Within LDA, Mn3Ir [P63/mmc] (remark: doubtful: it includes the strain energy of another functional's geometry) is found to have a formation energy of -0.20 eV/atom. Within HSE06@PBE, a nanosheet of HfPt₂Se₆ [#12] (2L) is found to have an electron affinity of 4.52 eV. Within EAM (force field), Fe₃CoPdNi [#38] is found to have a bulk modulus of 146 GPa. ordered In₀.₆₂₅Al₀.₃₇₅Te [#5] was studied in PBEsol, where its formation energy equals -0.25 eV/atom. Within PBEsol, Ta3TiC4 [C2/m] is found to have a lattice constant a of 10.34 Å, a lattice constant b of 3.121 Å, a lattice constant c of 5.401 Å and a β of the conventional cell of 100.1 °. Within PBE, a Cu dopant on a Ru site (Cu_Ru) in RuNiAl₂ [#123] (1 of 8 replaced) is found to have a lattice constant a of 2.991 Å, a lattice constant c of 5.748 Å, a mean distance from the doped site to its 14 nearest neighbours of 2.739 Å and a change in volume per atom of -0.426 %. CsHgSbSe₂S [#36] was studied in LDA, where its mean distance from S to its 3 nearest neighbours equals 2.667 Å. Within PBEsol, body-centered cubic strontium is found to have a lattice constant a of 4.670 Å, a density of 2.857 g/cm³, a mean distance to the nearest neighbour of 4.044 Å and a mean distance from Sr to its 8 nearest neighbours of 4.044 Å. When it is measured, a = 4.85 Å (γ, cI2) and the density is 2.52 g/cm³ (γ, bcc, high-temperature phase, actual measurement temperature unclear). Within HSE06, YScInN3 [P3m1] is found to have a theoretical widest gap near the Fermi level of 2.223 eV and a theoretical gap between filled and empty levels of 2.223 eV. Within WC, the (11-20) surface of CdZnS2 [R3m] (8.0 Å film) is found to have an ionization potential of 6.02 eV. Within PBE0@PBE, the (110) surface of zinc-blende GaN [F-43m] (8.0 Å film) is found to have a theoretical band gap of 3.24 eV. Experimentally, bulk GaN (F-43m) has a band gap of 3.28 eV. Within r²SCAN+rVV10, a nanosheet of ordered GaTe₀.₅Se₀.₅ [#160] (1L) (remark: doubtful) is found to have an electron affinity of 4.06 eV.